DFT results

formula, symmetry, system, theory, result, observed
NaMgGaO3, C2/c, -, DFT (PBEsol), mean electron mass 0.32 m_e, -
MoNBr, Cmmm, at 6 GPa, r2SCAN meta-GGA, volume 15.6 Å³/atom, -
ordered Hg0.5Cd0.5Se0.5Te0.5, Pm, -, DFT (PBEsol), calculated band gap 0.00 eV, -
ordered Hf0.5Zr0.5O2, P4/nbm, -, r2SCAN meta-GGA, mean electron mass 0.85 m_e, -
VGeO4, I41md, -, DFT (PBEsol), largest spin moment on one atom 0.988 μB, -
LiInAuSn, F-43m, -, DFT-LDA, density of states within about 0.2 eV of the Fermi level 0.438 states/eV per atom, -
HfTiNbN3, Cmcm, -, DFT (PBEsol), density of states within about 0.4 eV of the Fermi level 0.420 states/eV per atom; energy relative to the I4mm order 4.749 meV/atom, -
TaCoNiSi2, I-4m2, -, PET-OMat-S (machine-learned potential), energy of formation -0.49 eV/atom, -
MgY4ScFe2, R-3m, -, DFT (PBEsol), calculated band gap 0.00 eV, -
TiGeO4, P-4m2, -, rigid-ion Morse (force field), volume 11.0 Å³/atom, -
TaNbO5, Cm, -, PBEsol0, calculated smallest direct gap 5.099 eV, -
brannerite-type ZnV2O6, C2/m, -, DFT (PBEsol), calculated band gap 2.18 eV, "band gap = 2.09 eV (powder, diffuse reflectance)"
calcite lutetium borate, R-3c, -1% biaxial strain in the (0001) plane, CHGNet 0.3.0 (machine-learned potential), "energy relative to the unstrained cell 1.708 meV/atom; mean in-plane stress, positive in tension -2.339 GPa", -
ordered In0.5Al0.5Sb0.5As0.5, Pmm2, -, DFT (PBE), energy of formation -0.22 eV/atom, -
yttrium niobate, P21, "-3% biaxial strain in the (001) plane, other dimensions held", rev-vdW-DF2, hole mass (harmonic mean over directions) 1.832 m_e, -
YCr2SbO6, C2/c, -, PBE+U, lattice constant a 10.03 Å; lattice constant b 5.714 Å; lattice constant c 9.408 Å; β of the conventional cell 109.6 °, -
MoCu2Al, F-43m, -, EAM (force field), lowest optical phonon at the zone centre (negative if imaginary) 173.1 cm⁻¹, -
ordered Hg0.5Zn0.5S, Cm, -, PET-OMAD-S (machine-learned potential), lowest optical phonon at the zone centre (negative if imaginary) 22.13 cm⁻¹, -
L12 TaCo3, Pm-3m, -, BLYP, volume 12.5 Å³/atom, volume = 12.36 Å³/atom (diffraction)
rock-salt rubidium chloride, -, -, r2SCAN meta-GGA, calculated smallest direct gap 5.553 eV, band gap = 8.2 eV (NaCl type)
arsenic, -, two-dimensional structure, DFT (PBE), ionization energy 4.63 eV, -
Ag6SnSb, Pmm2, +3% biaxial strain in the (001) plane, DFT (PBEsol), longest distance from Ag to its first shell of neighbours 3.117 Å; strain normal to the (001) plane -3.526 %, -
ordered Hf0.5Zr0.25Ti0.25O2, Pmm2, -, DFT (PBE), lattice constant a 3.558 Å; lattice constant b 3.565 Å; lattice constant c 10.47 Å; density 7.799 g/cm³; mean distance to the nearest neighbour 2.034 Å, -
cesium monoantimonide, F-43m, -, HSEsol, calculated band gap 0.00 eV, CsSb (P212121): band gap = 0.8 eV